Calculated properties

Calculations on the dissociation of MoO2Cl2* into MoOCl2* and O* on the Si-terminated (112) surface of tetragonal MoSi2 precovered with 7.3 O atoms/nm² (1.24 nm² cell) with optB88-vdW//rev-vdW-DF2 (remark: the same calculation in rev-vdW-DF2 missed its lab check on clean surfaces' barriers; the surface itself rearranges; an adsorbed state may be short-lived; it may split as it lands; the layer has a lower arrangement that the search missed; may include a further rebuilding of the surface; only an estimate, as no saddle converged) yield an activation energy from the adsorbed reactant of 0.19 eV.
Calculations on the reaction Sc(C2H5)Br2* + H* → ScBr2* + C2H6* on the Al/Sc-terminated Al3Sc(111) surface with RPBE//rev-vdW-DF2 (remark: the saddle is only one stage's, and another may be higher; DFT didn't follow the whole path) yield a reaction barrier referenced to the separately adsorbed reactants of 0.65 eV.
With r²SCAN+rVV10, we obtain for the reaction OH* + AcOH → OAc* + H2O (AcOH = acetic acid) on non-crystalline SiO2 with 4.1 surface OH groups per square nanometer (1.45 nm² cell) (remark: not checked against measurements; one patch of a glass that a learned potential made; the slab has a lower form) a ΔEr for forming the adsorbed products from the non-interacting reactants of -0.53 eV, a net reaction energy with reactants and products at infinite separation of 0.02 eV, a ΔE, separated reactants → separated products, annealed surface of -0.14 eV and a desorption energy of the gaseous by-product of 0.55 eV.
With RPBE on r²SCAN+rVV10 geometries, we obtain for isolated hafnium atom on a free-standing hexagonal BN monolayer with a single nitrogen vacancy (remark: the same calculation in r2SCAN+rVV10 missed its lab check; the highest hop lies on one face, not in the crossing) a relative energy of the permeation transition state (reference: isolated atom) of -1.34 eV and a saddle-point energy for permeation through the sheet, relative to an adatom on the pristine sheet of -1.22 eV.
With HSE06 ΔSCF, we obtain for an N atom (bonded to 1 H at 1.01 Å and 2 Si at 1.73 to 1.75 Å; bonded to the added H; 0.7 Å into the 4H-SiC from the interface) at a Si vacancy with added 4 H (charge 0; 1.9 Å into the 4H-SiC from the interface) in a stack of nitrided SiO2 on the (11-20) face of 4H-SiC (remark: atoms' shifts narrowly missed their lab check; one small model of the interface) a N 1s BE shift vs. the same atom without the defect of 0.50 eV.
Calculations on thermal ALD of Ir on Ir(211) from IrCp(CO)2, then H2O (doses: 10 Pa for 2 s then 100 Pa for 10 s, with 5 s purges) with a mean-field microkinetic model on optB88-vdW//rev-vdW-DF2 (worse than guessing on published processes) (remark: this model missed its lab check; every site acts as a step edge in the model; the precursor already loosens a ligand as it lands; the model has no sink for the precursor's carbon, so any that stays limits growth; self-limited growth, with solid C favoured; may be a numerical spike) yield a net Ir deposition per ALD cycle at 100 °C of 0.39 atoms/nm².
With rev-vdW-DF2, we obtain for the reaction AlH(CH3)F* → AlHF* + CH3* on Al/Rh-terminated RhAl(110) (remark: this method puts whole depositions too far uphill; a bond is so stretched that an adsorbate may be little more than its pieces) a reaction energy at infinite separation of the adsorbed species of 0.35 eV.
With LAK on r²SCAN geometries, we obtain for an O atom (bonded to 3 Ga; 2.91 Å from the defect) at interstitial H (charge -1; as a hydroxyl; nearest metals Ga at 2.4 Å, Ga at 2.7 Å, In at 2.7 Å, Ga at 2.9 Å and Ga at 3.6 Å) in amorphous In-Ga oxide (In:Ga = 1:5) (remark: such values missed their lab check; a learned potential made the glass; metals trap two of the electrons, and in HSE06 such forms are almost never as stable as charge +1; includes a lasting rearrangement of the glass) a C_Q(¹⁷O) of 4.24 MHz.
Calculations on the gas-phase reaction [RuCp(CO)2]2 → 2 RuCp(CO)2 with a collision-limit estimate on ωB97M-V//PBE0-D3(BJ) (remark: not checked against measurements; unsure, as CCSD(T) disagrees) yield an upper limit of log10 k∞ (k∞ in s⁻¹) at 200 °C of 0.7, an upper limit of log10 k∞ (k∞ in s⁻¹) at 300 °C of 4.2 and an upper limit of log10 k∞ (k∞ in s⁻¹) at 400 °C of 6.6.
With scalar-relativistic LDA, we obtain for a pair of neutral K and As atoms in vacuum (lowest electronic state found, relative to the separate atoms) (remark: not checked against measurements) an energy relative to the separated atoms at R = 0.5 Å of 1178.7 eV, an energy relative to the separated atoms at R = 0.6 Å of 645.7 eV, an energy relative to the separated atoms at R = 0.7 Å of 388.0 eV, an energy relative to the separated atoms at R = 0.8 Å of 250.1 eV, an energy relative to the separated atoms at R = 0.9 Å of 165.0 eV and an energy relative to the separated atoms at R = 1 Å of 109.1 eV.
With PBE0-D3(BJ), we obtain for the gas-phase reaction CI4 → CI3 + I an enthalpy of bond dissociation at 298 K of 142.8 kJ mol⁻¹ and an entropy of reaction at 298 K and 1 bar of 153 J/(mol K).
With HSE06 ΔSCF, we obtain for a Si atom (bonded to 4 O at 1.59 to 1.61 Å; 6.1 Å into the amorphous SiO2 from the interface) in a stack of SiO2 film on a relaxed Si0.75Ge0.25(001) substrate (remark: atoms' shifts narrowly missed their lab check; one small model of the interface; the alloy is an ordered stand-in; the frozen core made Si's shifts 12% too large in test molecules; includes this model's interface dipole) a core-level shift (CLS) of Si 2p from its mean binding energy at interior sites of the Si0.75Ge0.25 of 4.12 eV.
Calculations on Ti solute at the Σ13 (431)/[-111] symmetrical tilt grain boundary of fcc Cu (one solute atom per 0.98 nm²) with DFT-r2SCAN (remark: not checked against measurements) yield a ΔE_seg,FS from substitutional bulk Cu, minimum-energy site on either fracture surface, negative if bound of -0.36 eV.
With ωB97M-V/SMD//B3LYP-D4, we obtain for the second intermediate in the aqueous cleavage of the Si-O bond of Si(OH)3-OTi(OH)3 (a cluster model of a silicate of Ti) by water (helped by H3PO4) (3 further explicit waters, etchant at 1 mol/L, associative path; at this point: adduct) a Wiberg bond index of the Si–O bond to the leaving group of 0.47, an IAO-derived charge of the silicon center of 1.88 e and an IAO partial charge of the leaving oxygen atom of -0.81 e.
With r²SCAN+rVV10, we obtain for GaEt3 adsorbed on Ru(0001), with a full layer of H in fcc hollows (coverage 0.99 per nm², intact) a closest-contact distance between adsorbate Ga and surface H atoms not bonded to each other of 2.70 angstrom.
Calculations on a free-standing (110) film of 8 cation layers cut from rutile (P42/mnm) TiO2 (bare) with r²SCAN+rVV10 (remark: this method missed its lab check) yield a bulk-referenced out-of-plane strain between cation planes 1 and 2 (labeled from the surface, two-face average) of 0.4 %, a bulk-referenced out-of-plane strain between cation planes 2 and 3 (labeled from the surface, two-face average) of 2.4 %, a bulk-referenced out-of-plane strain between cation planes 3 and 4 (labeled from the surface, two-face average) of -0.3 % and a bulk-referenced out-of-plane strain between cation planes 4 and 5 (labeled from the surface, two-face average) of 1.6 %.
Calculations on a Zn atom (bonded to 3 O and 1 H; to 4 O without the defect; 1.99 Å from the defect) at an O vacancy holding one H (charge -1; as H on metal; the missing O was bonded to 2 In and 2 Zn; nearest metals Zn at 2.0 Å, In at 2.1 Å, In at 2.3 Å, Zn at 2.4 Å and Ga at 2.7 Å) in amorphous oxide with a metal composition of In:Ga:Zn = 2:1:2 with DFT-r2SCAN (remark: not checked against measurements; a learned potential made the glass; it may ionize in a larger cell; metals trap two of the electrons, and in HSE06 such forms are almost never as stable as charge +1; without the cell's charged background, about 0.2 eV higher per unit of positive charge; with the core hole its sign may differ) yield an initial-state Zn 1s core-level binding energy shift relative to the Zn average in the defect-free film of 0.82 eV and a defect-induced initial-state shift in the Zn 1s binding energy of the same atom of 0.95 eV.
Calculations on a 2-atom aluminum cluster adsorbed on θ-TaN(0001) whose next N sites are all filled by NH (lowest form found, unreacted with the surface) with RPBE (remark: the same calculation in r2SCAN+rVV10 missed its lab check; an idealized termination) yield an energy released per atom when isolated adatoms aggregate into the cluster (positive if exothermic) of -0.33 eV, a detachment energy of one atom to an isolated adatom of -0.67 eV, a per-atom energy with the bulk metal as zero of 0.53 eV and a mean adsorption energy per atom relative to free atoms (positive = exothermic) of 2.63 eV.
Calculations on dissociative ionization of gaseous GaHCl2 into GaHCl + Cl⁺ + 2 e⁻ by electron impact with ωB97M-V//ωB97X-D3(BJ) (remark: not checked against measurements) yield a thermodynamic threshold (T = 0 K) of 17.31 eV.
With B3LYP-D4/C-PCM, we obtain for HF2⁻ attack on a Si(OSiH3)3-OSiH3 cluster representing SiO2 with Si–O bond rupture in aqueous medium (3 further explicit waters, etchant at 1 mol/L, associative path) (remark: this method missed its lab check) a rise in G at 25 °C evaluated between the same two points as the ωB97M-V barrier of 71.7 kJ mol⁻¹.
With r²SCAN-D4//ωB97X-D3(BJ), we obtain for the gas-phase ligand-exchange reaction NbF5 + SiH3N(CH3)2 → Nb(N(CH3)2)F4 + SiH3F (remark: not checked against measurements) a ΔrH(298 K) of -34.3 kJ mol⁻¹.
Calculations on H interstitial at the perfect screw dislocation in Ge in Fd-3m, no. 227 (Burgers vector 1/2⟨110⟩, line along ⟨110⟩, core structure: glide set, reconstructed with a double period, one defect per 16.1 Å of line) with dielectric-dependent r²SCAN hybrid on r²SCAN geometries (remark: the same calculation in r2SCAN missed its lab check in Si; an electronic state is unsure) yield a binding energy to the dislocation, positive if they attract, Fermi level 48% of the way up the gap, charge 0 at the core and +1 in the bulk of 0.88 eV.
With DFT-r2SCAN, we obtain for an O atom (bonded to 1 In and 2 Zn; 2.87 Å from the defect) at an O vacancy (charge +2; the missing O was bonded to 1 In, 1 Ga and 1 Zn; nearest metals Zn at 2.1 Å, In at 2.5 Å, Ga at 3.0 Å, Ga at 3.1 Å and Ga at 3.5 Å) in amorphous InGaZnO4 quenched at 270 K/ps (remark: such values missed their lab check; a learned potential made the glass) a C_Q(¹⁷O) of -2.69 MHz and an asymmetry parameter η of the electric field gradient tensor of 0.64.
Calculations on the reaction Ru(PhEt)(Et-chd) → Ru(PhEt)* + Et-chd (Ru(PhEt)(Et-chd) = (1-ethyl-1,4-cyclohexadiene)(ethylbenzene)ruthenium) on OH/NH-covered β-Si3N4(0001), with 6.0 OH nm⁻² and 6.0 NH nm⁻² (1.50 nm² cell) with HSE06-D3(BJ)//r²SCAN+rVV10 (remark: not checked against measurements; the slab has a lower form) yield a net reaction energy with reactants and products at infinite separation of 2.06 eV.
Calculations on a B interstitial (B_i) in bixbyite In2O3 in Ia-3, no. 206 with r²SCAN with HSE06 band edges + a hydrogenic model with r²SCAN's band mass (remark: a lower state may be missing; an unsure finite-size correction; the host's gap may be too narrow) yield an E(3+/2+) - E_VBM of 2.38 eV and an E_CBM - E(3+/2+) of 0.23 eV.
With DFT-r2SCAN, we obtain for an H atom (neighbours Zn at 1.67 Å (which has 3 O), In at 2.14 Å (5 O); nearest O at 2.39 and 2.71 Å) at an O vacancy holding one H (charge 0; as H on metal; the missing O was bonded to 3 In and 1 Zn; nearest metals In at 1.9 Å, Ga at 1.9 Å, In at 2.5 Å, In at 3.0 Å and Zn at 3.0 Å) in amorphous oxide with a metal composition of In:Ga:Zn = 4:1:1 (remark: a learned potential made the glass; the structure isn't a minimum in HSE06; it may ionize in a larger cell; this form is never the stable one in HSE06) an atomic s spin population ρs in the PAW sphere of 0.025 electrons.
Calculations on gaseous MoH3 (name: molybdenum trihydride) with r²SCAN-D4//ωB97X-D3(BJ) (remark: not checked against measurements) yield a vertical ionisation energy (VIE) of 8.95 eV, an adiabatic ionization potential with rearrangement of the cation of 7.73 eV, an E(neutral) − E(anion) with both at the neutral equilibrium geometry of 0.50 eV, an adiabatic electron affinity Eea of 1.07 eV and an anion vertical detachment energy of 1.81 eV.
Calculations on Fe at the Hf position (Fe_Hf) in ordered Hf0.5Zr0.5O2 in Cmmm, no. 65 (in the growth that favours it most, with chemical potentials relative to the elements of -2.59 eV for Fe and -9.21 eV for Hf) with r²SCAN with HSE06 band edges (remark: the host itself is unstable; the chemical potentials are unsure; not checked against measurements) yield an E_f(q = +1, EF = E_VBM) of 0.67 eV, an E_f(q = 0, EF = E_VBM) of 1.74 eV, an E_f(q = -1, EF = E_VBM) of 2.94 eV, an E_f(q = -2, EF = E_VBM) of 6.31 eV, an E_f(q = -3, EF = E_VBM) of 11.45 eV and an E_form (EF at midgap) of 0.29 eV.
With scalar-relativistic r²SCAN, we obtain for an isolated pair of neutral Ba and Bi atoms (lowest electronic state found, positive if the Bi end is positive) a μ(R = 0.4 Å) of 0.81 D, a μ(R = 0.45 Å) of 1.43 D, a μ(R = 0.5 Å) of 0.53 D, a μ(R = 0.6 Å) of -0.26 D, a μ(R = 0.7 Å) of 0.53 D and a μ(R = 0.8 Å) of 0.63 D.
With r²SCAN+rVV10, we obtain for polar orthorhombic (Pca21) Hf0.5Zr0.5O2 with Sm on 6.25% of the cation sites and compensating vacancies on 1.56% of the O sites (stress-free, one quasi-random Hf15Zr15Sm2O63 cell) an effective coordination number (ECN) of Sm of 6.4, a mean interatomic distance from Sm to its bonded neighbors of 2.320 angstrom, an effective coordination number (ECN) of Hf of 6.7, a mean interatomic distance from Hf to its bonded neighbors of 2.132 angstrom, an effective coordination number (ECN) of Zr of 6.6 and a mean interatomic distance from Zr to its bonded neighbors of 2.141 angstrom.
Calculations on monoclinic CuF2 in P21/c, no. 14 with optB88-vdW//rev-vdW-DF2 (remark: open d shells are described poorly without a U; only collinear orders in a small cell were searched) yield a net magnetisation per formula unit of 0.00 μB and a max. atomic moment of 0.62 μB. As measured, it has an ordered moment of 0.75 μB (for Cu, at 1.9 K, by neutron diffraction, on a powder).
Calculations on the aqueous cleavage of the Si-N bond of Si(NHSiH3)2F-NHSiH3 (a cluster model of silicon nitride) by HO2⁻ (keeping its O-O bond) (3 further explicit waters, etchant at 1 mol/L, associative path) with ωB97M-V/SMD//B3LYP-D4 (remark: this method missed its lab check; the change with temperature is unreliable; ωB97M-V's Si-N barriers are far below those from measured etch rates) yield a maximum Gibbs energy rise from the reactants or any minimum to a later transition state at 80 °C of 42.8 kJ mol⁻¹ and a log10 of the Eyring rate constant per bond (s⁻¹) at 80 °C and 1 M etchant of 6.5.